Relaxed structures from a DFT study of interstitial Ag in GeSe (Pnma)

They can include metastable forms and reference structures, such as a clean host or a free molecule. Learned potentials proposed many of the starting structures, and made any amorphous part.

A periodic cell (AgGe24Se24, charge +3), relaxed in DD-RSH-CAM:
49
Lattice="0 -3.7969 -9.0978 0 -11.3908 0 -10.9665 0 -4.5489" pbc="T T T"
Se -9.354 -8.488 -11.577
Se -9.528 -12.313 -11.477
Se -9.329 -4.726 -11.53
Ge -6.889 -4.614 -10.86
Ge -6.889 -8.472 -10.83
Ge -7.278 -12.241 -10.546
Ge -1.366 -8.553 -9.489
Ge -1.362 -12.411 -9.427
Ge -1.373 -4.852 -9.448
Se -7.25 -6.552 -9.205
Se -7.396 -10.308 -9.066
Se -3.854 -8.636 -9.087
Se -3.873 -4.844 -9.063
Se -7.375 -2.797 -9.082
Se -3.838 -12.42 -9.043
Ge -9.708 -6.589 -8.559
Ge -9.88 -10.414 -8.412
Ge -9.873 -2.818 -8.411
Ge -4.184 -10.504 -7.38
Ge -4.208 -6.761 -7.382
Ge -4.262 -2.94 -7.415
Se -1.66 -10.486 -6.904
Se -9.394 -8.458 -6.861
Se -1.643 -6.621 -6.909
Se -9.322 -12.296 -6.788
Se -9.312 -4.732 -6.848
Se -1.752 -2.889 -6.824
Ge -6.911 -8.458 -6.41
Ge -6.771 -12.314 -6.319
Ge -6.782 -4.673 -6.308
Ge -0.73 -8.537 -5.497
Ge -1.203 -12.363 -5.207
Ge -1.152 -4.761 -5.224
Se -7.263 -10.365 -4.723
Se -7.263 -6.593 -4.693
Se -7.111 -2.794 -4.613
Se -3.67 -12.405 -4.504
Se -3.307 -8.597 -4.508
Se -3.62 -4.815 -4.497
Ge -9.622 -2.768 -4.189
Ge -9.725 -10.449 -4.085
Ge -9.741 -6.617 -4.138
Ag -5.69 -8.549 -3.345
Ge -3.862 -10.534 -2.863
Ge -3.8 -6.699 -2.908
Ge -4.069 -2.922 -2.838
Se -1.641 -2.899 -2.102
Se -1.536 -10.53 -2.042
Se -1.527 -6.696 -2.025

A periodic cell (AgGe24Se24, net moment 1 μB), relaxed in HSE06:
49
Lattice="0 -3.7969 -9.0978 0 -11.3908 0 -10.9665 0 -4.5489" pbc="T T T"
Se -9.312 -8.458 -11.485
Se -9.344 -4.788 -11.496
Se -9.278 -12.271 -11.41
Ge -7.022 -5.57 -11.218
Ge -6.891 -8.34 -10.753
Ge -6.873 -12.174 -10.603
Ag -5.614 -3.586 -10.558
Ge -1.228 -4.768 -9.588
Ge -1.302 -12.303 -9.531
Ge -1.358 -8.554 -9.536
Se -3.771 -12.4 -8.976
Se -7.237 -10.26 -9.007
Se -3.834 -8.581 -9.033
Se -7.291 -6.615 -8.907
Se -3.693 -4.785 -8.93
Se -7.242 -2.562 -8.855
Ge -9.707 -10.341 -8.493
Ge -9.703 -2.776 -8.498
Ge -9.746 -6.619 -8.444
Ge -4.129 -10.496 -7.329
Ge -4.166 -6.717 -7.335
Ge -4.02 -2.886 -7.25
Se -9.415 -12.219 -6.819
Se -1.618 -10.416 -6.802
Se -9.426 -8.482 -6.753
Se -9.395 -4.687 -6.815
Se -1.534 -2.896 -6.759
Se -1.675 -6.641 -6.746
Ge -6.908 -12.185 -6.472
Ge -6.895 -4.714 -6.381
Ge -6.922 -8.457 -6.291
Ge -1.08 -12.325 -5.189
Ge -1.218 -8.531 -5.116
Ge -1.279 -4.78 -5.04
Se -7.208 -2.733 -4.796
Se -3.547 -12.402 -4.584
Se -7.133 -10.358 -4.6
Se -7.141 -6.549 -4.604
Se -3.705 -8.552 -4.514
Se -3.751 -4.782 -4.476
Ge -9.68 -2.847 -4.133
Ge -9.543 -10.401 -4.029
Ge -9.582 -6.616 -4.022
Ge -3.816 -10.507 -3.021
Ge -4.148 -6.686 -2.79
Ge -4.028 -2.852 -2.839
Se -1.517 -10.424 -2.159
Se -1.603 -2.869 -2.158
Se -1.686 -6.656 -2.124

A periodic cell (AgGe24Se24, net moment 1 μB), relaxed in DD-RSH-CAM:
49
Lattice="0 -3.7969 -9.0978 0 -11.3908 0 -10.9665 0 -4.5489" pbc="T T T"
Se -9.321 -8.455 -11.482
Se -9.351 -4.783 -11.498
Se -9.289 -12.267 -11.412
Ge -7.022 -5.57 -11.227
Ge -6.891 -8.343 -10.749
Ge -6.885 -12.171 -10.591
Ag -5.614 -3.564 -10.552
Ge -1.21 -4.771 -9.586
Ge -1.291 -12.305 -9.528
Ge -1.36 -8.559 -9.526
Se -3.772 -12.41 -8.978
Se -7.247 -10.257 -8.996
Se -3.848 -8.586 -9.039
Se -7.298 -6.603 -8.907
Se -3.685 -4.79 -8.931
Se -7.285 -2.566 -8.848
Ge -9.732 -10.337 -8.478
Ge -9.75 -2.771 -8.468
Ge -9.763 -6.612 -8.435
Ge -4.141 -10.505 -7.329
Ge -4.175 -6.72 -7.335
Ge -4.016 -2.894 -7.243
Se -9.424 -12.212 -6.794
Se -1.613 -10.42 -6.816
Se -1.666 -6.64 -6.758
Se -9.401 -4.688 -6.794
Se -1.517 -2.902 -6.767
Se -9.425 -8.474 -6.741
Ge -6.904 -12.189 -6.484
Ge -6.884 -4.712 -6.38
Ge -6.907 -8.454 -6.288
Ge -1.043 -12.327 -5.203
Ge -1.189 -8.531 -5.132
Ge -1.259 -4.784 -5.043
Se -7.204 -2.729 -4.792
Se -3.525 -12.409 -4.596
Se -7.128 -10.358 -4.598
Se -7.136 -6.545 -4.596
Se -3.69 -8.55 -4.533
Se -3.745 -4.787 -4.484
Ge -9.691 -2.845 -4.134
Ge -9.551 -10.399 -4.041
Ge -9.591 -6.61 -4.031
Ge -3.806 -10.507 -3.037
Ge -4.159 -6.694 -2.799
Ge -4.032 -2.854 -2.848
Se -1.504 -10.425 -2.164
Se -1.601 -2.876 -2.156
Se -1.687 -6.659 -2.123
